HSE06 predicts that the (11-20) surface of Ga3AlN2P2 (space group R3m) (8.8 Å film) has an electron affinity (EA) of 4.21 eV.
r2SCAN predicts that a V_O⁰ center (next to 3 Mg and 3 Ni) in rhombohedral Mg5Ni3O8 (space group R-3m) (32-atom cell) (remark: doubtful: the moment doesn't fit the electron count, so bands are partly filled on this k-mesh) has a total spin magnetic moment of the cell of 10.88 μ_B and a highest spin magnetic moment among all atomic sites of 1.638 μ_B.
PBEsol gives the (100) tetragonal CoPt4Ni4 surface (space group I4/mmm) (15.8 Å film) a density of states N(E) averaged over approximately E_F ± 0.2 eV of 1.506 states/eV per atom, a near-E_F spin polarization of -61.11 % and a highest spin magnetic moment among all atomic sites of 2.019 μ_B.
PBEsol predicts that C substituting for B (site 6 of 8) in Fe5Co3B8 (space group Pmm2) (6.25% C) has a density of states N(E) averaged over approximately E_F ± 0.4 eV of 0.707 states/eV per atom, a near-E_F spin polarization of -26.64 %, a total spin magnetic moment of the cell of 7.723 μ_B and a highest spin magnetic moment among all atomic sites of 1.239 μ_B.
r2SCAN+SOC gives monoclinic Mg2Hf2Pt3 (space group Cm) a density of states N(E) averaged over approximately E_F ± 0.4 eV of 0.298 states/eV per atom.
HSE06 gives a He_i⁰ center in trigonal RbGeO6I (space group P312) (27-atom cell) a calculated max. energy gap near E_F of 4.830 eV and a calculated energy gap between occupied and unoccupied states of 4.830 eV.
GAM predicts that Nb substituting for Ti in anti-CdI2-type Ti2O (space group P-3m1) (1 in 18) has a density of states N(E) averaged over approximately E_F ± 0.4 eV of 0.433 states/eV per atom.
r2SCAN gives SrIrRhO6 (space group P312) an a-axis lattice constant of 5.237 Å and a length of lattice vector c of 5.234 Å.
PBEsol predicts that a S_O center in tetragonal YbBi2O4I (space group P4/mmm) (1 in 16) (remark: doubtful: two programs disagree under PBEsol) has a density of states N(E) averaged over approximately E_F ± 0.4 eV of 1.977 states/eV per atom.
MACE-MPA-0 (machine-learned potential) predicts that the (10-10) hexagonal Nb2RuAl3 surface (space group P6_3/mmc) (4.5 Å film) has a surface energy per unit area of 1.77 J/m^2.
HISS predicts that the (010) monoclinic Pb4O2SBr2 surface (space group C2/m) (6.1 Å film) has an electron affinity (EA) of 3.28 eV.
r2SCAN gives a Sn_Cu center in stannite copper cadmium germanium selenide (space group I-42m) (1 in 8) a calculated max. energy gap near E_F of 0.264 eV and a calculated energy gap between occupied and unoccupied states of 0.000 eV. Measurements on undoped Cu2CdGeSe4 (I-42m) find a band gap of 1.29 eV (300 K).
HISS gives a (001) film of RbNaCdO2 (about 7 Å thick (on the ordered crystal's own axes), with K for the outermost Rb) a calculated VBM–CBM gap of 3.28 eV.
r2SCAN predicts that a V_Ti⁰ center in cubic Ti6Ir7Al16 (space group Fm-3m) (29-atom cell) has an avg. 1NN radial relaxation around the defect (+ outward, − inward) of 0.024 Å and a largest atomic shift in the host crystal of 0.516 Å.
PET-OMAD-S (machine-learned potential) predicts that trigonal SrCa2Te3 (space group P-3m1) has a bulk modulus of 35 GPa.
HSE06@PBE predicts that the (010) surface of BiSeI (space group Pnma) (4.2 Å film) has an IP of 6.64 eV. As measured, BiSeI (Pnma) has an ionisation energy of 6.3 eV (approximate; BiOI contamination observed on sample surface).
r2SCAN predicts that the (11-20) rhombohedral MgY2GeO6 surface (space group R-3) (5.4 Å film) has a surface energy per unit area of 1.21 J/m^2.
r2SCAN+rVV10 gives Se substituting for I in Na2TcI6 (space group R-3) (1 in 24) a density of states N(E) averaged over approximately E_F ± 0.4 eV of 0.727 states/eV per atom.
PBEsol gives Nb substituting for Ba in Ba2BiTaO6 (space group R-3) (1 in 6) (remark: doubtful) a substitution energy E_sub of 3.70 eV.
SevenNet-l3i5 (machine-learned potential) predicts that Ba4ZnAg3Pb4 (space group Imm2) has an atomic volume of 34.6 Å³ per atom.
vdW-DF3-opt2 gives As substituting for N (site 2 of 5) in Hf3ZrTiN5 (space group R3m) (1 in 20) a density of states N(E) averaged over approximately E_F ± 0.4 eV of 0.336 states/eV per atom.
PBEsol gives monoclinic InAl3AsSb3 (space group Pm) an atomic volume of 28.9 Å³ per atom.
PBEsol gives cubic Bi5Se8 (space group F-43m) a density of states N(E) averaged over approximately E_F ± 0.4 eV of 0.422 states/eV per atom, a G_Hill of 4.46 GPa, a Hill Young's modulus E_H of 12.72 GPa, a C11 of 36.13 GPa, a C12 of 25.62 GPa and a C44 of 3.99 GPa.
r2SCAN gives the (100) orthorhombic CsGaP surface (space group Immm) (3.8 Å film) a calculated lowest direct band-gap energy E_dir of 1.821 eV.